formula  symmetry  case  theory  atomic volume [Å³/atom]  expt.
Cd3MgSe2Te2  Cmmm  -  r2SCAN meta-GGA  25  -
FO2Pd  C2221  (010) biaxial strain, ε = +1.5%  r2SCAN meta-GGA  12  -
Zn4As3P5  P1  -  HSE06 hybrid DFT  21  -
C22H12S2  P21  -  SevenNet-0+D3(BJ) (machine-learned potential)  10  volume = 10.66 Å³/atom (293 K, diffraction)
Se3Sn2  R-3  -  DFT (PBEsol)  28  -
ordered IrIn0.2Al0.8  P4/mmm  -  PET-OMAD-S (machine-learned potential)  14  -
S2Sb  C2/m  -  HSE06+D3  23  -
Na5NpO6  C2/m  (100) biaxial strain, ε = +1.5%  PET-OMat-S+D3(BJ) (machine-learned potential)  13  unstrained Na5NpO6 (C2/m): volume = 13.07 Å³/atom (298 K, diffraction)
TiSiGe  Amm2  -1.5% biaxial strain in the (010) plane  DFT (PBEsol)  14  -
Ba2Pd2S3Se  P-1  -  r2SCAN meta-GGA  27  -
PbRb2Se2  Ibam  -  HSE06 hybrid DFT  41  -
CdMg2S4Zn  P3m1  -  optPBE-vdW  23  -